Computed values

HSE06@PBE run on CdZnSe₂ in R3m, rhombohedral, (112̄0) surface, film thickness 8.3 Å finished: calculated minimum direct energy gap = 2.473 eV; vs experimental value: bulk CdZnSe2 (alloy, F-43m): band gap = 2.1 eV (experimental value quoted from Adachi's 2009 compilation)
r²SCAN+rVV10 run on Sb₂STe₂ in R3m, rhombohedral, 2D sheet, 2-layer-thick film finished: calculated minimum direct energy gap = 0.472 eV